LDA predicts that KLi2AsS4 (space group I-42m) has a directionally averaged hole effective mass (harmonic mean) of 1.355 m0, a modulus of rigidity (Hill average) of 17.75 GPa, a VRH-averaged elastic modulus E of 45.39 GPa, a single-crystal elastic constant C11 of 66.39 GPa, a single-crystal elastic constant C12 of 31.46 GPa and a single-crystal elastic constant C13 of 21.98 GPa.

PET-OMat-S (machine-learned potential) predicts that PbO (space group P6<sub>3</sub>/mmc) has a lowest optical phonon frequency at Γ (imaginary shown as negative) of -152.8 1/cm.

r2SCAN gives NiGe<sub>2</sub> (space group Fm-3m) an electronic DOS in a window of about ±0.2 eV centered on the Fermi energy of 0.344 states/eV per atom, a ⟨v<sub>F</sub>⟩ of 8.259 10⁵ m/s, a direction-averaged Drude plasma frequency of 6.548 eV and a ρ<sub>0λ</sub> averaged over transport directions of 10.33 10⁻¹⁶ Ω m².

PBEsol gives SrGe<sub>4</sub>O<sub>9</sub> (space group C2) a bulk modulus of 121 GPa.

PBEsol gives Sr2PdAl2Ga (space group P-6m2) a single-crystal elastic constant C33 of 50.55 GPa, a single-crystal elastic constant C44 of 25.73 GPa, a highest zone-center phonon frequency of the computed cell of 313.3 1/cm, an energy of mixing ΔE<sub>mix</sub> (reference states: Sr<sub>2</sub>PdGa<sub>3</sub> and Sr<sub>2</sub>PdAl<sub>3</sub>, both in space group P-6m2) of -27.45 meV per atom, a ν (Hill average) of 0.268 and a longitudinal sound velocity v<sub>l</sub> (polycrystalline) of 4.353 km s⁻¹.

HSEsol predicts that CaRh<sub>2</sub> (space group Fd-3m) has a computed electronic band gap of 0.00 eV. When CaRh2 (Fd-3m) is measured, the band gap is 0 eV (a metal, no gap).

HSE06 gives Zr4V4SiGe3 (space group I4mm) a mean atomic volume of 16.5 Å^3/atom.

PBEsol predicts that AuPt<sub>2</sub> (space group P-3m1) has a formation energy of 0.04 eV per atom.

r²SCAN-L predicts that Co<sub>2</sub>HfSi<sub>2</sub> (space group I4/mmm) has a mean atomic volume of 13.1 Å^3/atom.

PET-OMAD-S (machine-learned potential) predicts that chalcopyrite CdSiAs<sub>2</sub> has a mean atomic volume of 23.7 Å^3/atom.

LDA predicts that BiSc<sub>3</sub>S<sub>2</sub>Te<sub>4</sub> (space group R3m) has a computed lowest direct bandgap of 0.908 eV.

PBEsol gives TiTaCu<sub>2</sub> (space group P-6m2) (remark: without LO-TO splitting) an ω<sub>max</sub>(Γ) of 245 1/cm.

HSE06 predicts that Cd<sub>2</sub>Mg<sub>2</sub>S<sub>3</sub>Se (space group Pmm2) (remark: without LO-TO splitting) has an ω<sub>max</sub>(Γ) of 373 1/cm.

HSE06 predicts that MnCo<sub>2</sub>Sn<sub>3</sub> (space group Cmmm) (remark: doubtful: it relaxed to a cell whose proportions differ from the given one's by over 8%; without LO-TO splitting) has an ω<sub>max</sub>(Γ) of 259 1/cm.

PET-OMAD-S (machine-learned potential) predicts that Sc<sub>2</sub>C<sub>3</sub>N<sub>6</sub> (space group C2/m) (remark: without LO-TO splitting) has an ω<sub>max</sub>(Γ) of 2093 1/cm.

HSE06 gives ordered AlP<sub>0.4</sub>As<sub>0.6</sub> (space group C2) a computed lowest direct bandgap of 2.579 eV.

r2SCAN predicts that Pb2ZnSn2S5 (space group R-3m) has an electronic DOS in a window of about ±0.2 eV centered on the Fermi energy of 0.023 states/eV per atom.

WC predicts that AlInO$_{6}$W (space group P312) (under biaxial strain of +1% in the (10$\bar{1}$0) plane) has a computed lowest direct bandgap of 2.471 eV.

RPA@r²SCAN predicts that Pb<sub>2</sub>AlNbO<sub>6</sub> (space group I4/m) (remark: doubtful: it includes the strain energy of another functional's geometry) has a formation energy of -2.36 eV per atom.

HSE06 gives In<sub>2</sub>GaP<sub>3</sub> (space group I-4m2) (at p = 4 GPa) a computed lowest direct bandgap of 1.920 eV.

HSE06 predicts that Ga<sub>4</sub>N<sub>2</sub>AsSb (space group Pmm2) has a mean atomic volume of 18.4 Å^3/atom.

PBEsol predicts that chalcopyrite BeSiN<sub>2</sub> (at p = 7.5 GPa) has a lowest optical phonon frequency at Γ (imaginary shown as negative) of 429.5 1/cm, a mean κ<sub>lat</sub> (T = 300 K) of 231.3 W m-1 K-1, a lattice contribution to the thermal conductivity normal to the c axis at 300 K of 220.7 W m-1 K-1, a phonon thermal conductivity along the c-axis at 300 K of 252.6 W m-1 K-1 and a κ<sub>l</sub>,avg (300 K, no isotope scattering) of 244.2 W m-1 K-1.

AM05 gives Hf<sub>3</sub>ZrMo<sub>6</sub>Cr<sub>2</sub> (space group R3m) (remark: doubtful: it includes the strain energy of another functional's geometry) a formation energy of -0.11 eV per atom.

HSE06 predicts that Ti<sub>6</sub>Nb<sub>2</sub>VZn<sub>3</sub> (space group Cmmm) (ε<sub>biax</sub> = -2.4% in the (001) plane) has an electronic DOS in a window of about ±0.4 eV centered on the Fermi energy of 0.907 states/eV per atom, a strain energy per atom of 8.407 meV per atom and an average of the two in-plane principal stresses (tension taken as positive) of -3.415 GPa.